* SiSe₂ (No. 72), -1.5% uniaxial deformation along [100]: HSE06+D3 volume 29.8 Å³ per atom; vs measured: unstrained SiSe2 (Ibam): volume = 28.25 Å³/atom (diffraction)
* RbPbCl₃ (No. 167), keeping the RbPbBr₃ lattice: DD-RSH-CAM computed smallest direct gap 4.793 eV
* CaHgAs (C2/m): DFT-HSE06 computed band gap 0.59 eV
* C₈H₂₀AuF₆N₄P (No. 12), pressurized to 4 GPa: HSE06+D3 volume 7.9 Å³ per atom; vs measured: C8H20AuF6N4P (C2/m) at ambient pressure: volume = 9.40 Å³/atom (90 K, diffraction)
* Cd₃Be₂S₅ (No. 44): GLLB-SC hole mass (harmonic mean over directions) 0.542 m_e
* NbB2 (P6/mmm), on the lattice of CrB2: DFT-PBEsol lowest optical phonon at the zone centre (negative if imaginary) 610.2 cm⁻¹
* V5Ge3 (P63/mcm): PET-OMat-S (machine-learned potential) volume 14.1 Å³ per atom; vs measured: volume = 14.23 Å³/atom (diffraction)
* Sc3Au2Ga4 (C2/m): DFT-r2SCAN formation energy -0.76 eV per atom
* Sr₃MnO (No. 221): r²SCAN+rVV10 (remark: doubtful) spin polarisation near the Fermi level 43.95 %
* SnSiN₂ (No. 187): rev-vdW-DF2 density of states within about 0.2 eV of the Fermi level 0.540 states/eV per atom, mean Fermi velocity 4.161 10⁵ m/s
* Mg₂Hg₃Se₅ (No. 119): WC formation energy -0.66 eV per atom
* AlMnNi₂C (No. 123): DFT-r2SCAN density of states within about 0.2 eV of the Fermi level 0.524 states/eV per atom, spin polarisation near the Fermi level -5.81 %, largest spin moment on one atom 2.633 μB